Computed values

We ran PBEsol on MgFeTi4O8 (space group F-43m) (remark: doubtful) and found that its magnetic moment is 0.20 μB/atom.

We ran PBE on hafnium orthosilicate (space group C2, monoclinic) (same cell size and shape as TiSiO4) and found that its mean distance to the closest neighbouring atom is 1.705 Å and its mean Hf-site bond distance (CN = 4) is 1.945 Å.

We ran PBEsol on vanadium(III) oxyfluoride (space group R-3m, rhombohedral) and found that its atomic volume is 9.5 A^3/atom.

We ran PBE+D3(BJ) on ReS2Te2V (space group P-6m2, hexagonal) and found that its formation energy from the elements is -0.29 eV atom⁻¹.

We ran PBE on a sheet of ordered Hf0.75Zr0.25SeTe (-1.5% equibiaxial in-plane strain) and found that its energy difference ΔE with respect to the unstrained lattice is 4.670 meV/atom and its mean in-plane 2D stress (positive = tensile) is -1.161 N/m.

When Br3CuRb4Sb (space group P-6m2, hexagonal) is calculated with PET-OMat-S (machine-learned potential), the lowest q = 0 optical phonon frequency ν_opt (minus sign if imaginary) is -25.19 cm-1.

When ordered W0.25Mo0.75S2 (space group P-6m2, hexagonal) (+2% biaxial strain in (0001), no Poisson relaxation) is calculated with WC, the calculated E_g (direct) is 1.347 eV.

When HfMn2O9Sr3 (space group P4mm, tetragonal) (-1.5% biaxial strain parallel to (001)) is calculated with r2SCAN, the density of states N(E) averaged over approximately E_F ± 0.4 eV is 0.252 states/eV per atom, the highest spin magnetic moment among all atomic sites is 2.761 μB, the energy difference ΔE with respect to the unstrained lattice is 5.861 meV/atom and the average in-plane stress (tensile positive) is -4.135 GPa.

We ran LDA on C3PbSi3Sn (space group P3m1, trigonal) (+1.6% biaxial strain parallel to (0001)) and found that its calculated energy band gap is 0.00 eV.

When potassium niobium oxide (space group Pm-3m, cubic) is calculated with PBEsol, the lowest q = 0 optical phonon frequency ν_opt (minus sign if imaginary) is -195.2 cm-1, the orientationally averaged electronic relative permittivity ε_r,∞ is 6.532, the long-wavelength refractive index n_∞ averaged over polarisation directions is 2.556 and the optical birefringence (extraordinary minus ordinary) is 0.000. Measurements on KNbO3 (Pm-3m) find an electronic permittivity of 4.69. Measurements on KNbO3 (Amm2) find a refractive index of 2.33 (at 633 nm). Measurements on KNbO3 (orthorhombic, Amm2) find a size of the birefringence of 0.1789 (single crystal, at 532 nm).

We ran PBEsol on In6Se7 (space group P21/m) (+1.6% uniaxial strain along [010]) and found that its calculated energy band gap is 0.00 eV. When unstrained In6Se7 (P21/m) is measured, the band gap is 0.73 eV (300 K, microtransmittance).

When AlGaInP3 (space group Imm2, orthorhombic) (+1% biaxial strain parallel to (001)) is calculated with PBE, the static dielectric constant ε_0 is 12.8.